Computed values

Li$_2$ZnSn (F$\bar{4}$3m, No. 216)
functional: GGA-PBEsol
density: 4.956 g cm⁻³
average nearest-neighbor distance: 2.782 Å
lattice parameter a: 6.426 Å
mean bond length between the Zn site and its 8 nearest neighbours: 2.782 Å

Ca$_3$C (Cmme, No. 67)
functional: r2SCAN+SOC
DOS within ~0.2 eV of E$_F$: 0.782 states/eV per atom

C$_6$H$_{18}$Cr$_2$N$_{12}$ (R$\bar{3}$, No. 148), at 4 GPa
functional: r2SCAN+rVV10
remark: without LO-TO splitting
top zone-centre optical mode: 3523 cm⁻¹

Ag$_3$P$_{11}$ (Cm, No. 8), at 4.5 GPa
functional: LDA
electron effective mass: 0.45 m_0

Ni$_4$Si (P4/nmm, No. 129), on the lattice of Pt4Si
functional: GAM
DOS within ~0.2 eV of E$_F$: 1.476 states/eV per atom
electron spin polarization in an energy window around E$_F$: -68.11 %
maximum atom-resolved spin moment: 0.793 Bohr magnetons

Co$_2$ScO$_6$ (P$\bar{3}$1m, No. 162)
functional: optB86b-vdW+SOC
DOS within ~0.2 eV of E$_F$: 0.573 states/eV per atom
maximum atom-resolved spin moment: 0.836 Bohr magnetons
maximum absolute local orbital moment: 0.043 Bohr magnetons

CoNi$_3$Se$_4$ (P$\bar{4}$3m, No. 215), -1.5% biaxial strain in the (110) plane
functional: mBEEF
net magnetization: 0.15 μ_B/atom

CaCoGe (P4/nmm, No. 129)
functional: GGA-PBEsol
wavenumber of the lowest-lying optical phonon at the Brillouin zone centre (negative if imaginary): 129.2 cm⁻¹

SrMnCl$_4$ (P2/m, No. 10), spins parallel
functional: rev-vdW-DF2
maximum atom-resolved spin moment: 4.444 Bohr magnetons

TiSnN$_2$H$_2$ (P4mm, No. 99)
functional: HSE
theoretical energy band gap: 0.00 eV

PtCu$_5$Al$_4$ (P3m1, No. 156), -2.4% biaxial strain in the (0001) plane
functional: SevenNet-l3i5 (machine-learned potential)
volume per atom: 13.5 Å^3/atom

Co$_3$Ga$_2$Sn$_2$ (R$\bar{3}$m, No. 166)
functional: SOGGA
remark: doubtful: it includes the strain energy of another functional's geometry
ΔH$_f$: -0.19 eV/atom

Sc$_2$Cd (I4/mmm, No. 139)
functional: AM05
DOS within ~0.2 eV of E$_F$: 1.571 states/eV per atom
avg. Fermi velocity v$_F$: 2.389 10⁵ m/s

C$_2$N$_2$S$_2$Se (Pnma, No. 62), +3.6% biaxial strain in the (001) plane, other dimensions held
functional: r2SCAN+D3(BJ)-ATM
theoretical minimum direct band gap: 2.615 eV

ordered Zr$_{0.5}$Ti$_{1.5}$Ge (Fmm2, No. 42), +2.4% uniaxial strain along [100]
functional: SevenNet-0 (machine-learned potential)
E$_{strained}$ − E$_{unstrained}$: 3.113 meV/atom
axial stress under uniaxial loading (tensile positive): 2.277 GPa

ordered Ga$_{0.2}$Al$_{0.8}$N (I$\bar{4}$, No. 82)
functional: GGA-PBEsol
static dielectric constant ε$_0$: 8.8

Sc$_3$WHf$_3$N$_8$ (R$\bar{3}$m, No. 166)
functional: GGA-PBEsol
DOS within ~0.4 eV of E$_F$: 0.282 states/eV per atom

Rb$_2$Pb$_2$AsP (R3m, No. 160)
functional: GGA-PBEsol
electron effective mass: 0.44 m_0

MnNi$_5$Cu$_6$ (Immm, No. 71)
functional: PBEsol+DMFT
largest screened d-shell local moment in the paramagnetic phase: 3.602 Bohr magnetons
max. instantaneous d moment: 3.736 Bohr magnetons

ZnWSe$_4$ (P2/c, No. 13)
functional: AM05
volume per atom: 22.5 Å^3/atom

stannite Cu2MnSnS4 (I-42m)
functional: MACE-MPA-0 (machine-learned potential)
volume per atom: 20.6 Å^3/atom

K$_5$AgO$_2$Se (P4/mmm, No. 123), on the lattice of K5AgO2Po
functional: GGA-PBEsol
modulus of rigidity (Hill average): 10.50 GPa
Hill-averaged Young's modulus: 26.42 GPa
C$_{11}$: 34.36 GPa
C$_{12}$: 5.07 GPa
C$_{13}$: 10.61 GPa

AsInS$_2$ (R3m, No. 160)
functional: r²SCAN
volume per atom: 23.6 Å^3/atom

Cu$_2$AgInTiSe$_4$ (P$\bar{4}$2m, No. 111)
functional: HSE
ΔH$_f$: -0.62 eV/atom

Rh$_5$Co (P$\bar{3}$m1, No. 164), -0.5% biaxial strain in the (0001) plane
functional: GGA-PBEsol
remark: doubtful
magnetocrystalline anisotropy energy (positive for an easy axis): 0.011 meV/atom

FeAu (Pm$\bar{3}$m, No. 221)
functional: r2SCAN+SOC
remark: not the ground state
DOS within ~0.2 eV of E$_F$: 0.865 states/eV per atom
maximum atom-resolved spin moment: 3.196 Bohr magnetons
maximum absolute local orbital moment: 0.055 Bohr magnetons
relative energy E$_{rel}$ (reference: P4/mmm structure): 95.09 meV/atom
lab value: FeAu (P4/mmm): ordered moment = 2.5 μB (film, for Fe)

Sc$_2$Sn$_2$O$_7$ (Fd$\bar{3}$m, No. 227)
functional: r²SCAN
density: 5.614 g cm⁻³
average nearest-neighbor distance: 2.078 Å
lattice parameter a: 10.13 Å
mean bond length between the Sn site and its 6 nearest neighbours: 2.035 Å

In$_4$Al$_3$P$_4$As$_3$ (R3m, No. 160)
functional: TASK
theoretical energy band gap: 1.95 eV

Sr$_2$Mn$_2$OSe$_2$F$_2$ (I4/mmm, No. 139), spins ferromagnetic
functional: r²SCAN
volume per atom: 18.2 Å^3/atom

LaLuCu$_2$Ni$_2$ (P$\bar{3}$m1, No. 164)
functional: revTPSS
DOS within ~0.2 eV of E$_F$: 0.613 states/eV per atom

RbBaTeF (P4/nmm)
functional: GGA-PBEsol
volume per atom: 31.3 Å^3/atom

V$_3$CoNi$_3$Si$_5$ (R3m, No. 160)
functional: MACE-MPA-0 (machine-learned potential)
wavenumber of the lowest-lying optical phonon at the Brillouin zone centre (negative if imaginary): 63.34 cm⁻¹